- zinc-blende SiGe [F-43m]: GGA-PBE calculated minimum direct band gap 1.363 eV
- TlGaS2 [P3m1]: PBE+D3(BJ) calculated minimum direct band gap 0.254 eV [lab value: TlGaS2 (monoclinic, C2/c): smallest direct gap = 2.62 eV (single crystal, low temperature, exciton peak plus estimated exciton binding energy, exciton absorption)]
- ordered Zr$_{0.5}$Ti$_{0.5}$O$_{2}$ [I$\bar{4}$m2, #119], uniaxially strained by -3% along [001]: GW (G0W0 from PBEsol) calculated minimum direct band gap 4.087 eV [lab value: unstrained Zr0.5Ti0.5O2 (alloy, Pbcn): band gap = 3.65 eV (diffuse reflectance at room temperature)]
- 4H-S$_{2}$Sn [P6$_{3}$mc, #186]: PBE+D3(BJ) calculated minimum direct band gap 1.442 eV [lab value: S2Sn (P-3m1): smallest direct gap = 2.88 eV (optical measurement)]
- GeSiO4 [C2], -1.6% biaxial strain in the (001) plane: LDA calculated minimum direct band gap 4.396 eV
- InSbSe2Te [R3m]: PBE+D3(BJ) calculated minimum direct band gap 0.953 eV
- ordered W$_{0.75}$Mo$_{0.25}$S$_{2}$ [P$\bar{6}$m2, #187]: LDA calculated minimum direct band gap 1.514 eV [lab value: W0.75Mo0.25S2 (alloy, P63/mmc): optical gap = 1.9 eV (1 layer, reflectance contrast at room temperature)]
- PbSeTeZn [P3m1, #156]: LDA calculated minimum direct band gap 0.959 eV
- zincblende GaN: HSE06 calculated minimum direct band gap 2.600 eV [lab value: band gap = 3.3 eV (zincblende, 0 K, direct)]
- As$_{2}$Cl$_{12}$Cs$_{4}$Mg [R$\bar{3}$m, #166], (10$\bar{1}$0)-plane biaxial strain: +0.5%: HSE06@PBE calculated minimum direct band gap 4.169 eV
- NbO$_{8}$Rb$_{3}$ [I$\bar{4}$2m, #121], constrained to the K$_{3}$NbO$_{8}$ lattice: GGA-PBEsol calculated minimum direct band gap 2.984 eV
- ordered In$_{0.5}$Ga$_{0.5}$N [P3m1, #156], (10$\bar{1}$0)-plane biaxial strain: +2%, cell clamped out of plane: GGA-PBEsol (remark: doubtful: the gap is so narrow that the bands may be crossed or inverted) calculated minimum direct band gap 0.079 eV [lab value: In0.5Ga0.5N (alloy, wurtzite, P63mc): band gap = 1.75 eV (film, 295 K, optical absorption)]
- Ca$_{2}$GaN$_{4}$Ta [P4mm, #99]: HSE06@PBE calculated minimum direct band gap 2.456 eV
- CaHMgN [I4$_{1}$md, #109], (100)-plane biaxial strain: +1.5%, cell clamped out of plane: PBE+D3(BJ) calculated minimum direct band gap 1.622 eV
- rhombohedral Br$_{3}$CsGe: HSE06@PBE calculated minimum direct band gap 0.943 eV
- ordered Hf$_{0.75}$Zr$_{0.25}$O$_{2}$ [P$\bar{4}$2m, #111]: PBE0 calculated minimum direct band gap 6.973 eV
- O$_{8}$ScSi$_{2}$Ta [I$\bar{4}$m2, #119], (110)-plane biaxial strain: +1.5%: GGA-PBE calculated minimum direct band gap 3.909 eV
- H$_{2}$KO$_{3}$PTe [Cm, #8]: HSE06@PBE calculated minimum direct band gap 4.144 eV
- ordered In$_{0.75}$Ga$_{0.25}$Se, two-dimensional structure, +1% in-plane biaxial strain: GGA-PBE calculated minimum direct band gap 1.599 eV
- AlBN2 [P-6m2]: HSEsol calculated minimum direct band gap 3.796 eV
- ordered ZnSe$_{0.4}$Te$_{0.6}$ [I$\bar{4}$m2, #119]: HSE06 calculated minimum direct band gap 1.855 eV
- ordered Mg$_{0.5}$Cd$_{0.5}$I$_{2}$, two-dimensional structure: WC calculated minimum direct band gap 2.509 eV
- Hf$_{2}$KO$_{6}$Sc [I$\bar{4}$2m, #121]: rSCAN calculated minimum direct band gap 3.690 eV
- Br$_{4}$Ge [P$\bar{4}$3m, #215], (001)-plane biaxial strain: +4.5%, cell clamped out of plane: LDA calculated minimum direct band gap 2.375 eV
- PbSe$_{5}$Sn$_{4}$ [I4/mmm, #139]: vdW-DF calculated minimum direct band gap 0.204 eV
- CaPbTi2O6 [P4/mmm], at 8 GPa: GGA-PBEsol calculated minimum direct band gap 2.175 eV
- Al$_{2}$LaO$_{6}$Y [R32, #155]: HSE06 calculated minimum direct band gap 6.365 eV
- half-Heusler RuSbTa: HSE06+SOC calculated minimum direct band gap 2.427 eV
- Cl$_{3}$CsPb [I4/mcm, #140]: r²SCAN calculated minimum direct band gap 2.582 eV
- ordered GeS$_{0.5}$Te$_{0.5}$ [Cm, #8], uniaxially strained by -1.2% along [100]: rev-vdW-DF2 calculated minimum direct band gap 0.772 eV
- ordered Mg$_{0.4}$Zn$_{0.6}$O [I$\bar{4}$m2, #119]: r²SCAN calculated minimum direct band gap 1.903 eV [lab value: Mg0.4Zn0.6O (alloy, wurtzite, P63mc): optical gap = 4.35 eV (film, 298 K, approximate, excitonic absorption edge, barrier layers, optical transmittance)]
- AlNbO$_{4}$ [P$\bar{4}$m2, #115], at p = 2 GPa: GW (G0W0 from PBE) calculated minimum direct band gap 3.496 eV